Within DFT (PBE), L10 PtZn is found to have a K_0 of 176 GPa.
Within DFT (r2SCAN), a two-dimensional crystal of HfBiCl (+1% biaxial strain in its plane) is found to have a DOS within ~0.2 eV of E_F of 0.573 states/eV per atom and an average in-plane stress σ_2D (+ tensile, − compressive) of 1.049 N/m.
CeAgSn [P63mc] was studied in DFT (r2SCAN), where its largest atomic spin magnetic moment equals 0.958 μ_B.
Within DFT (PBEsol), NbRuCoAl [P4mm, tetragonal] (-2.4% biaxial strain in the (001) plane, other dimensions held) (remark: doubtful) is found to have a maximum first-shell bond length around cobalt of 3.009 Å.
Within HSE06@PBE, InGaAlN3 [P3m1, trigonal] (+1.2% uniaxial strain along [0001]) is found to have a calculated smallest direct gap of 1.843 eV.
ordered MoSe0.25Te1.75 [Pm, monoclinic] was studied in vdW-DF-C09, where its calculated smallest direct gap equals 0.813 eV.
Within DFT (PBE), a sheet of SnCuO2 (-1.6% uniaxial strain along a shortest lattice vector) (remark: doubtful) is found to have a WF of 5.0 eV.
LaPb2TaO6 [Fm-3m, cubic] was studied in DFT (r2SCAN), where its mean atomic volume equals 16 Å³/atom.
Within DFT (PBE), Ti3CoPd2Ge3 [Amm2, orthorhombic] (+2% uniaxial strain along [001], other dimensions held) is found to have a calculated electronic band gap of 0.0 eV.
Hg2Ge2N3Cl3 [R3, rhombohedral] was studied in DFT (r2SCAN), where its heat of formation equals 0.0 eV atom⁻¹.
Within DFT (PBEsol), BaCaAu2Si2 [Pmm2, orthorhombic] (-4.5% uniaxial strain along [001], other dimensions held) is found to have a mean nearest-neighbour (NN) spacing of 2.673 Å, a shortest Ca–X distance (X in the first shell) of 3.240 Å and a maximum first-shell bond length around calcium of 3.355 Å.
InAlMgO4 [R3m, rhombohedral] was studied in SevenNet-l3i5 (machine-learned potential), where its lowest zone-center optical phonon frequency (negative if imaginary) equals 115.4 cm-1.
Within DFT (PBE), vysotskite (palladium(II) sulfide) [P4_2/m, tetragonal] is found to have a mean atomic volume of 18 Å³/atom. When PdS (P42/m) is measured, the volume is 17.07 Å³/atom (diffraction).
GeSi3C4 [P3m1] (-1.5% biaxial strain in the (0001) plane) was studied in PET-OMat-S (machine-learned potential), where its strain energy E_s equals 8.485 meV/atom and its avg. in-plane stress (+ = tension) equals -8.579 GPa.
AuPdZn2 [Fm-3m, cubic] was studied in PW91, where its DOS within ~0.2 eV of E_F equals 0.319 states/eV per atom and its average band velocity magnitude at E_F equals 11.26 10⁵ m/s.
cadmium(II) sulfide [P3_221, trigonal] was studied in PET-MAD-S 1.6+D3(BJ) (machine-learned potential) (remark: doubtful: the cell is unstable against strain in DFT), where its Voigt–Reuss–Hill shear modulus equals 38.75 GPa, its isotropic Young's modulus in the Voigt–Reuss–Hill (VRH) scheme equals 100.7 GPa, its Poisson's ratio ν_H in the Hill approximation equals 0.300, its isotropic aggregate V_P equals 4.734 km s⁻¹, its transverse sound velocity v_t of the polycrystalline aggregate equals 2.532 km s⁻¹ and its Debye temperature Θ_D from the average sound velocity equals 311.0 K. In experiments on CdS (P63mc), the shear modulus is 15 GPa, the Young's modulus is 45 GPa and the longitudinal speed of sound is 4.5 km/s (300 K). In experiments on CdS (hexagonal, P63mc), the Poisson's ratio is 0.38 (293 K, polycrystal average from single-crystal data). In experiments on CdS (wurtzite, P63mc), the transverse speed of sound is 1.84 km/s and the Debye temperature is 219.32 K (from elastic constants).
ordered Sn0.25Ge0.75O2 [Pmmm, orthorhombic] (+3% biaxial strain in the (001) plane) was studied in DFT (PBE), where its strain energy E_s equals 30.49 meV/atom and its avg. in-plane stress (+ = tension) equals 14.64 GPa.
α-quartz SiO2 [P3221] was studied in r2SCAN+D3(BJ), where its heat of formation equals -3.0 eV atom⁻¹. Measurements on SiO2 (P3221) find a formation enthalpy of -910.9 kJ/mol, or -3.147 eV/atom (298 K, Kubaschewski thermochemical tables).
silver indium diselenide [I4/mcm, tetragonal] was studied in RPBE, where its mean atomic volume equals 26 Å³/atom. Experimentally, AgInSe2 (I-42d) has a volume of 27.27 Å³/atom (diffraction).
Hf5As5O2 [C2/m, monoclinic] was studied in DFT (r2SCAN) (remark: doubtful: it includes the strain energy of another functional's geometry), where its heat of formation equals -1.5 eV atom⁻¹.
WMo2VSe8 [P-6m2, hexagonal] (+1% biaxial strain in the (0001) plane) was studied in DFT (PBE), where its DOS within ~0.4 eV of E_F equals 0.146 states/eV per atom, its spin polarization P close to the Fermi level equals -27.14 % and its largest atomic spin magnetic moment equals 1.156 μ_B.
ordered In0.5Al0.5Sb [R3m, rhombohedral] (at 0.5 GPa) was studied in DFT (PBEsol), where its calculated electronic band gap equals 0.2 eV.
CdHgBr2I2 [P-4m2, tetragonal] (+1.5% biaxial strain in the (001) plane) was studied in HSE06@PBE, where its calculated smallest direct gap equals 2.115 eV.
Within DFT (r2SCAN), YScGaN3 [P3m1] is found to have a reciprocal of the direction-averaged inverse hole effective mass of 0.680 m_e.
Within PET-OMat-S (machine-learned potential), MnP-type nickel monosilicide [Pnma, orthorhombic] (at 2 GPa) is found to have a mean atomic volume of 12 Å³/atom. Experiment gives NiSi (Pnma) at ambient pressure a volume of 12.15 Å³/atom (diffraction).
Within PET-MAD-S 1.6 (machine-learned potential), elemental tin [Pm-3m, cubic] is found to have a mean atomic volume of 29 Å³/atom. Experimentally, Sn (I41/amd) has a volume of 27.05 Å³/atom (diffraction).
NaBaZrBiO6 [F-43m, cubic] (-0.5% biaxial strain in the (001) plane) was studied in DFT (PBEsol), where its mean atomic volume equals 14 Å³/atom.
ordered Si0.25Ge0.75O2 [Immm, orthorhombic] (at 1.5 GPa) was studied in PET-OMat-S (machine-learned potential), where its mean atomic volume equals 9 Å³/atom.
Within TPSS, Ag4CuNiSn2 [P-4m2, tetragonal] is found to have a D(E_F) of 0.359 states/eV per atom.
Mg4GeSnO8 [P2/m, monoclinic] (on the lattice of Mg4HfSnO8) was studied in DFT (PBEsol), where its mean nearest-neighbour (NN) spacing equals 2.023 Å and its average Ge-site bond length (6 nearest neighbors) equals 1.973 Å.
Li4ZnCd3As4 [P-43m, cubic] (at 2 GPa) was studied in WC, where its mean atomic volume equals 19 Å³/atom.
Within PET-OMAD-S (machine-learned potential), NbN [Fm-3m] (at 4.5 GPa) (remark: without LO-TO splitting) is found to have a top zone-centre optical mode of 450 cm-1.